[DFT-PBEsol] HgCd5S4Te2 (#146): volume = 28 Å³/atom
[optB88-vdW] beta-cristobalite silica (#122): volume = 15 Å³/atom [expt.: SiO2 (P3221): volume 12.57 Å³/atom (diffraction)]
[mBEEF] SrMg2Ag3 (#191): density of states within about 0.4 eV of the Fermi level = 0.444 states/eV per atom
[DFT-r2SCAN] alumina (#194), at p = 12 GPa: change in volume = -4.513 %
[DFT-HSE06] Li3HfZr2Se6 (#162): density of states within about 0.4 eV of the Fermi level = 0.331 states/eV per atom, shear modulus (Hill average) = 38.88 GPa, Young's modulus (Hill average) = 95.02 GPa, highest zone-centre vibration of the computed cell = 320.2 cm⁻¹, energy of mixing from LiZrSe2 and LiHfSe2 in the P-3m1 structure = -1.983 meV/atom, Poisson's ratio (Hill average) = 0.222
[r2SCAN+D3(BJ)-ATM] LiCd2AlO4 (#121) (remark: doubtful): hole mass (harmonic mean over directions) = 2.994 m_e
[DFT-r2SCAN] zinc cyanamide (#122), ε_[110] = -0.5%, uniaxial: lattice constant a = 8.765 Å, lattice constant c = 5.422 Å, density = 3.362 g/cm³, mean distance to the nearest neighbour = 1.411 Å, shortest distance from N to its first shell of neighbours = 1.223 Å, longest distance from N to its first shell of neighbours = 1.224 Å [expt.: unstrained ZnCN2 (I-42d): a = 8.805, c = 5.433 Å (single crystal, 293 K, single-crystal X-ray diffraction)]
[DFT-r2SCAN] indium vanadate (#88): theoretical smallest direct gap = 2.149 eV
[DFT-r2SCAN] La2RhSe (#123): density = 6.956 g/cm³, mean distance to the nearest neighbour = 3.006 Å, lattice constant a = 4.272 Å, lattice constant c = 6.012 Å, mean distance from the Rh site to its 6 nearest neighbours = 3.016 Å
[DFT-HSE06] NbNi2Si3 (#115), in the VNi2Si3 lattice (remark: without LO-TO splitting): highest zone-center phonon = 420 cm-1
[DFT (LDA)] MgCdSn2As4 (I-4): formation energy = -0.2 eV/atom
[DFT-PBEsol] AuAgIn (#129) (remark: without LO-TO splitting): highest zone-center phonon = 144 cm-1